First-principles data

At the HSE03 level, the (001) surface of tin niobate (SnNb₂O₆) in C2/c (11.1 Å slab) shows a calculated direct gap E_g,dir of 3.042 eV.
According to DFT-HSE06, Pt on the vanadium site (12-fold site) in V₅Se₄ in I4/m (substituted fraction x = 1/15) (remark: doubtful: a missing or small moment may come from starting with too little spin, or none) has a density of electronic states g(E) within roughly 0.4 eV on either side of the Fermi level of 0.439 states/eV per atom.
At the MACE-MPA-0 (machine-learned potential) level, ZrPtGe in Pnma shows a V/N of 17.4 Å³/atom. In the lab, ZrPtGe (Pnma) shows a volume of 16.91 Å³/atom (295 K, diffraction).
According to rVV10, SbSeS in Cm has a harmonic average of the effective mass of holes over crystal directions of 0.291 m₀ and an energy relative to the composition-weighted average of SbSe₂ and SbS₂ in their C2/m forms of 9.077 meV/atom.
At the PET-OMat-S (machine-learned potential) level, V₂RhPt₃ in Pmm2 shows a V/N of 14.5 Å³/atom.
At the BEEF-vdW level, a (0001) film of magnesium bismuthide (Mg₃Bi₂) (about 14 Å thick, with antimony in place of the outermost bismuth) shows an E_vac − E_CBM of 5.02 eV.
At the PBEsol+DMFT level, monoclinic wolframite scandium niobate shows a calculated band gap of 4.92 eV. Experiment gives it a band gap of 4.8 eV (monoclinic wolframite-type, powder, UV-vis diffuse reflectance).
At the r2SCAN+rVV10 level, Te on the Nb site in tetragonal yttrium niobate (25% Te-doped) shows a total spin moment per cell of 1 μB.
At the PBEsol+DMFT level, Ga on the Al site (12-fold site) in epsilon-Fe₅Al₈ (substituted fraction x = 1/16) shows a largest screened d-shell local moment in the paramagnetic phase of 1.429 μB and a highest instantaneous on-site magnetic moment of the d electrons of 2.105 μB.
According to DFT-HSE06, Co₃Zn(101̄0) in R3̄m (5.1 Å slab) has a density of electronic states g(E) within roughly 0.2 eV on either side of the Fermi level of 0.238 states/eV per atom, a spin polarization near E_F of 21.57 % and a maximum site-projected spin moment of 2.154 μB.
According to DFT-r2SCAN, Ag on the Ni site (site 6 of 7) in Co₆Ni₇Cu in P3m1 (14.3% Ag-doped) (remark: doubtful) has a total spin moment per cell of 14.82 μB.
At the DFT-PBEsol level, the neutral La vacancy (next to 8 La and 4 Mg) in Mg₄La₃ in I4/mmm (periodic cell with 35 atoms) shows a density of electronic states g(E) within roughly 0.4 eV on either side of the Fermi level of 0.993 states/eV per atom.